crystal, symmetry, case, functional, remark, result, experiment
MnNiSSe, Pmm2, "[010] axis strained by +2%, remaining dimensions unchanged", r2SCAN+rVV10, -, calculated band gap 0.0 eV, -
SrCoCuZn, R3m, -, DFT (r2SCAN), -, net magnetic moment μ 0.4 μB per atom, -
CrCuTa₂, P4/mmm, -, HISS, -, Debye characteristic temperature from elastic data 279.7 K, -
sodium thiophosphate, Pmn2₁, -, PBEsol+D3(BJ), -, calculated band gap 2.9 eV, "Na3PS4 (P-421c): band gap = 4.05 eV (powder, UV-vis diffuse reflectance)"
indium monofluoride, Fm3̄m, -, hybrid DFT (HSE06), -, "calculated direct gap E_g,dir 1.567 eV", -
MgS₂Sc, R3̄m, -, DFT (r2SCAN), -, elastic stiffness constant C13 55.22 GPa; elastic stiffness constant C33 160.5 GPa; elastic stiffness constant C44 66.31 GPa; Poisson's ratio (Hill) 0.230; polycrystalline longitudinal sound velocity 7.348 km s⁻¹; transverse sound velocity v_t of the polycrystalline aggregate 4.350 km s⁻¹, -
ordered Fe₂Ga₀.₅Al₂.₅, P4/mmm, spin-unpolarized, hybrid DFT (HSE06), -, density of states within about 0.4 eV of the Fermi energy 0.366 states/eV per atom, -
B₂O₆TlY, R3̄, -, MACE-MPA-0+D3(BJ) (machine-learned potential), without LO-TO splitting, ω_max(Γ) 1123 cm-1, -
MnCo4Pt, P2/m, -, vdW-DF-cx, -, net magnetic moment μ 1.7 μB per atom, -
B5PAs3Sb, R3m, +0.5% biaxial strain in the (0001) plane, MACE-MPA-0 (machine-learned potential), -, cell volume per atom 14 Å^3/atom, -
In3BSb4, Amm2, -, DFT (r2SCAN), -, density of states within about 0.2 eV of the Fermi energy 0.077 states/eV per atom, -
ZrNiBi, Cmcm, -, rev-vdW-DF2, -, cell volume per atom 22 Å^3/atom, -
Mn₂NbW, Pm3̄m, -, DFT-LDA, -, density of states within about 0.4 eV of the Fermi energy 1.371 states/eV per atom, -
Ba₄O₃, R3̄m, under 4 GPa pressure, DFT (r2SCAN), -, cell volume per atom 24 Å^3/atom, -
AlNb₂Ta, P4/mmm, -, mBEEF, -, cell volume per atom 17 Å^3/atom, -
CuTlTe2, I-42d, -, DFT (r2SCAN), -, cell volume per atom 31 Å^3/atom, -
KLiRbSb, P6̄m2, -, SevenNet-l3i5 (machine-learned potential), -, lowest ω_opt(Γ) (< 0 if imaginary) 36.12 cm-1, -
CaCd₂Cs₂S₄, C2/m, -, DFT (PBEsol), -, transverse sound velocity v_t of the polycrystalline aggregate 1.948 km s⁻¹; Debye characteristic temperature from elastic data 212.4 K, -
ordered Mg₀.₆Zn₀.₄S₀.₂Te₀.₈, R3m, -, DFT (r2SCAN), -, E_f -0.9 eV/atom, -
GaAl7Sb2As6, Pm, -, OFR2, doubtful: it includes the strain energy of another functional's geometry, E_f -0.4 eV/atom, -
actinium oxide, P3̄m1, -1% (0001) biaxial strain, HSEsol, -, "calculated direct gap E_g,dir 5.171 eV", -
C₁₀H₁₂N₂, Cc, under 1 GPa pressure, HSE06+D3(BJ), -, calculated band gap 3.8 eV, -
Cl₆PtRa, R3̄m, +1.5% (0001) biaxial strain, LAK, -, median photon energy of the optical transitions 7.591 eV, -
CaAg2Se4, I41/a, -, optPBE-vdW, -, cell volume per atom 26 Å^3/atom, -
PbSbSe2I, C2/m, at 3 GPa, hybrid DFT (HSE06), -, cell volume per atom 30 Å^3/atom, -
C₆H₁₆I₂N₂Pd, C2/c, under 1 GPa pressure, r2SCAN+rVV10, -, lattice parameter a 7.725 Å; lattice parameter b 14.48 Å; c lattice constant 10.12 Å; crystal density 2.927 g/cm³; ⟨d_NN⟩ 1.270 Å; minimum first-shell coordination distance d_min of Pd 2.125 Å, "C6H16I2N2Pd (C2/c): a = 7.927, b = 14.691, c = 10.531 Å (single crystal, 100 K, single-crystal X-ray diffraction, on the paper's own axes)"
Cd2GeSiP4, I-4, on the lattice of Pb2GeSiP4, SCAN+rVV10, -, calculated band gap 0.0 eV, -
Ga2F3, C2/m, at 16 GPa, DFT (r2SCAN), -, cell volume per atom 11 Å^3/atom, -
ordered Si₀.₅Ge₀.₅O₂, I4̄, strained +1.8% in shear between [100] and [001], DFT (r2SCAN), doubtful: two programs disagree under PBEsol, direction-averaged hole mass m_h (harmonic mean) 4.779 mₑ, -
InB5P3As3, Cm, -, hybrid DFT (HSE06), -, calculated band gap 0.0 eV, -
Al₃Ga₂InP₆, R3, -, DFT (r2SCAN), -, bulk modulus K 86 GPa, -
Co3AgCu3, I4mm, -, EAM (force field), -, VRH shear modulus G 40.46 GPa; Young's modulus (Voigt–Reuss–Hill average) 109.8 GPa; elastic stiffness constant C11 187.2 GPa; elastic stiffness constant C12 69.44 GPa; elastic stiffness constant C13 121.0 GPa; elastic stiffness constant C33 168.3 GPa, -